Simulation summary

Calculations on PdNiSi in P4/nmm, no. 129 (on the lattice of PdNiGe) with PBEsol yield an intrinsic resistivity at 300 K of 12.8 micro-ohm cm.
With PBEsol, we obtain for SrAgSi in I-4m2, no. 119 an intrinsic resistivity at 300 K of 101.6 micro-ohm cm.
With r2SCAN, we obtain for Ir2Ni in Immm, no. 71 an intrinsic resistivity at 300 K of 11.0 micro-ohm cm.
Calculations on SrLaPt2Ga2 in P-3m1, no. 164 with PBEsol yield an intrinsic resistivity at 300 K of 28.4 micro-ohm cm.
Calculations on fluorite-type LuH2 in Fm-3m, no. 225 with r2SCAN yield an intrinsic resistivity at 300 K of 13.7 micro-ohm cm. Experimentally, it has a resistivity of 9.3 μΩ cm (cubic fluorite, 295 K, four-probe resistivity).
Calculations on YNi2P2 in P-3m1, no. 164 with PBEsol yield an intrinsic resistivity at 300 K of 16.8 micro-ohm cm.
Calculations on Li2PtSb in F-43m, no. 216 with PBEsol yield an intrinsic resistivity at 300 K of 16.2 micro-ohm cm.
With r2SCAN, we obtain for TaWRu4Pt2 in C2/m, no. 12 an intrinsic resistivity at 300 K of 18.8 micro-ohm cm.
Calculations on MgLaCuAu in R3m, no. 160 with r2SCAN yield an intrinsic resistivity at 300 K of 25.5 micro-ohm cm.
Calculations on MoCuAl4 in I4/mmm, no. 139 with r2SCAN yield an intrinsic resistivity at 300 K of 10.7 micro-ohm cm.
Calculations on BaLaCd2Sn2 in P-3m1, no. 164 with r2SCAN (remark: doubtful: it relaxed to a cell whose proportions differ from the given one's by over 8%) yield an intrinsic resistivity at 300 K of 123.2 micro-ohm cm.
Calculations on Nb2VRh in P4/mmm, no. 123 with r2SCAN yield an intrinsic resistivity at 300 K of 45.0 micro-ohm cm.